Computed values

Ba₂SrTi₃O₉ (#38), (010) plane strained biaxially by -1.5% by PBEsol => atomic volume 12.2 Å^3/atom
Sr2Ni2Al (Immm) by MACE-MPA-0 (machine-learned potential) => atomic volume 23.4 Å^3/atom
hexagonal K3Bi (P63/mmc) by PET-OMAD-S+D3(BJ) (machine-learned potential) => atomic volume 40.3 Å^3/atom [experimental value: volume = 45.17 Å³/atom (diffraction)]
AgZnIn₂ (#166), (0001) plane strained biaxially by -2.4% by r2SCAN => atomic volume 20.0 Å^3/atom
Cu₂HgGeSe₃Te (#38) by PBEsol => atomic volume 24.1 Å^3/atom
Mn₄BC (#127) by HSE12s => atomic volume 8.3 Å^3/atom
In6AlAs5Sb2 (R3m) by r2SCAN => atomic volume 29.5 Å^3/atom
Mn₆NiBi₂ (#189) by HSE06 => atomic volume 20.0 Å^3/atom